crystal & symmetry & case & experiment & theory & remark & theoretical minimum direct energy gap [eV] \\
\hline
γ-silicon nitride & - & +1.6% (001) biaxial strain, out-of-plane dimension fixed & unstrained Si3N4 (Fd-3m): band gap = 5.05 eV & mBJ & - & 4.523 \\
cubic CsPbCl3 & Pm-3m & - & - & r²SCAN+D3(BJ) & - & 2.370 \\
Al4N6ScY & No. 8 & (001) biaxial strain, ε = +0.75% & - & r2SCAN & - & 2.150 \\
As2GaIn2P & No. 44 & - & - & PW91 & doubtful: the gap is so narrow that the bands may be crossed or inverted & 0.042 \\